Formula, Symmetry, System, Method, Remark, Average volume per atom [Å³/atom], experiment
Cd4Zn3S5Te2, R3m, -, HISS, -, 25.1, -
In4AlPBi4, I-4m2, -, PET-OMAD-S (machine-learned potential), -, 33.9, -
LaRhBN, P4/nmm, -, optPBE-vdW, -, 14.3, -
MgPt2In, P4/mmm, -, r2SCAN+SOC, -, 16.5, -
In2Al2PAs3, P-4m2, "biaxial ε_∥ = +2%, (110) plane", PET-MAD-S 1.6+D3(BJ) (machine-learned potential), -, 25.0, -
α-SnS, Pnma, -0.75% uniaxial strain along [010], LDA, doubtful: it relaxed to a cell whose proportions differ from the given one's by over 8%, 22.9, unstrained SnS (Pnma): volume = 24.19 Å³/atom (diffraction)
Ca2N2S, C2/c, -, PBEsol+D3(BJ), -, 16.1, -
Sn3HfO8, P-4m2, at 2.5 GPa, r2SCAN+SOC, -, 13.5, -